WSn (P6/mmm) by PBEsol -> resistivity at 300 K 23 μΩ cm
A15 V3Ge, -1.5% strain along [001], no Poisson relaxation by PET-OMAD-S (machine-learned potential) -> energy relative to the unstrained cell 2.642 meV/atom, uniaxial stress, positive in tension -4.470 GPa
AlB2N3 (I-4m2) by HSE12 -> computed smallest direct gap 5.420 eV
Ga2Al3N5 (R3m), at 2 GPa by LAK -> computed smallest direct gap 3.877 eV [observed: Al0.6Ga0.4N (alloy, wurtzite, P63mc): band gap = 4.72 eV (film, 295 K, optical transmission)]